{"formula": "monoclinic PbSnCa4O8", "sg": "P2/m", "case": "-1% biaxial strain in the (100) plane", "xc": "DFT-r2SCAN", "a-axis lattice constant [angstrom]": 5.843, "lattice parameter b [angstrom]": 3.300, "c-axis lattice parameter [angstrom]": 9.674, "mass density [g/cm3]": 5.468, "nearest-neighbor distance averaged over all atoms [angstrom]": 2.186, "minimum first-shell distance around O [angstrom]": 2.025}
{"formula": "monoclinic ordered CdScIn0.5Ga0.5O4", "sg": "C2/m", "case": "-3% biaxial strain in the (010) plane, other dimensions held", "xc": "SCAN", "hole conductivity effective mass (directional harmonic mean) [mₑ]": 1.458}
{"formula": "alpha-lithium aluminate", "case": "+0.75% biaxial strain in the (0001) plane", "xc": "PBEsol+D3(BJ)", "hole conductivity effective mass (directional harmonic mean) [mₑ]": 1.698, "strain energy Es [meV per atom]": 1.281, "avg. in-plane stress (+ = tension) [GPa]": 3.701}
{"formula": "trigonal ordered Hf0.5Zr0.5S2", "sg": "P-3m1", "case": "-0.8% uniaxial strain along [1-100]", "xc": "PBE+D3(BJ)", "remark": "doubtful", "me* [mₑ]": 0.55}
{"formula": "tetragonal tin dioxide", "sg": "P42/nmc", "case": "on the lattice of ZrO2", "xc": "DFT-PBEsol", "bulk modulus B [GPa]": 217, "measured": "unstrained SnO2 (rutile, P42/mnm): bulk modulus 203 GPa"}
{"formula": "cubic barium chloride", "xc": "DFT-r2SCAN", "cell volume per atom [Å³/atom]": 33, "measured": "volume 32.95 Å³/atom (diffraction)"}
{"formula": "cubic V3Sr4NaO12", "sg": "Im-3m", "xc": "PBE+U", "net spin moment [μ_B/atom]": 0.0}
{"formula": "rhombohedral barium titanate", "sg": "R3m", "case": "+2% uniaxial strain along [0001], other dimensions held", "xc": "DFT-PBE", "theoretical smallest direct gap [eV]": 3.237, "measured": "unstrained BaTiO3 (tetragonal, P4mm): smallest direct gap 3.05 eV (single crystal, 298 K, from k^2 extrapolation, optical absorption edge)"}
{"formula": "baddeleyite-type hafnium oxide", "xc": "HSE06@PBE", "theoretical band gap [eV]": 5.9, "measured": "band gap 5.8 eV (monoclinic)"}
{"formula": "tetragonal BiPb", "sg": "P4/mmm", "case": "on the lattice of NaBi", "xc": "optB88-vdW", "electronic density of states near the Fermi level (within about 0.2 eV) [states/eV per atom]": 0.497}
{"formula": "rhombohedral ordered Ta0.5Nb0.5C", "sg": "R-3m", "case": "+2.25% biaxial strain in the (0001) plane, other dimensions held", "xc": "PET-MAD-S 1.6 (machine-learned potential)", "strain energy Es [meV per atom]": 17.42, "avg. in-plane stress (+ = tension) [GPa]": 11.03}
{"formula": "Sc3RuC4", "sg": "Immm", "xc": "DFT-PBEsol", "longest C bond length in the first coordination shell [angstrom]": 1.429}
{"formula": "trigonal Lu2YLaO6", "sg": "P-3m1", "xc": "DFT-PBE", "cell volume per atom [Å³/atom]": 16}
{"formula": "monoclinic Pt2WTaTe8", "sg": "P2/m", "xc": "PET-MAD-S 1.6 (machine-learned potential)", "bulk modulus B [GPa]": 39}
{"formula": "ilmenite-type lithium niobate", "xc": "PET-OMat-S (machine-learned potential)", "lowest Γ-point phonon frequency excluding acoustic modes (imaginary reported as negative) [cm⁻¹]": 158.9}
{"formula": "GdScFe4", "sg": "F-43m", "xc": "MACE-MPA-0 (machine-learned potential)", "remark": "not the ground state", "lowest Γ-point phonon frequency excluding acoustic modes (imaginary reported as negative) [cm⁻¹]": 134.0}
{"formula": "tetragonal BiSe3", "sg": "P4/mmm", "xc": "DFT (LDA)", "ΔHf [eV atom⁻¹]": 0.2}
{"formula": "trigonal Ti3CaBa2O9", "sg": "P-3m1", "xc": "DFT-HSE06", "theoretical smallest direct gap [eV]": 3.450}
{"formula": "orthorhombic CoBaOSe", "sg": "Cmcm", "xc": "SevenNet-l3i5 (machine-learned potential)", "bulk modulus B [GPa]": 40}
{"formula": "TiCrCN", "sg": "R3m", "xc": "SevenNet-0 (machine-learned potential)", "remark": "not the ground state; without LO-TO splitting", "highest phonon wavenumber at q = 0 (without LO–TO splitting) [cm⁻¹]": 796}
{"formula": "monoclinic silica", "sg": "C2/c", "xc": "DFT-r2SCAN", "a-axis lattice constant [angstrom]": 8.938, "lattice parameter b [angstrom]": 4.851, "c-axis lattice parameter [angstrom]": 8.673, "mass density [g/cm3]": 2.304, "nearest-neighbor distance averaged over all atoms [angstrom]": 1.607, "lattice angle β of the conventional cell [deg]": 112.9, "measured": "SiO2 (phase not stated): density 2.65 g/cm³ (crystalline)"}
{"formula": "orthorhombic NiPt2Pd", "sg": "Pmmm", "case": "on the lattice of CoPt2Ni", "xc": "optB88-vdW", "electronic density of states near the Fermi level (within about 0.2 eV) [states/eV per atom]": 1.639, "mean Fermi speed [10⁵ m/s]": 2.746, "spin polarisation in the vicinity of the Fermi level [%]": -17.15, "highest spin magnetic moment among all atomic sites [Bohr magnetons]": 0.487}
{"formula": "CuAu-I ordered In0.5Ga0.5As", "sg": "P-4m2", "xc": "DFT (LDA)", "cell volume per atom [Å³/atom]": 25}
{"formula": "monoclinic GaLiCs2H4F2", "sg": "C2/m", "case": "+2% uniaxial strain along [001], other dimensions held", "xc": "DFT-PBEsol", "static dielectric constant κ": 10}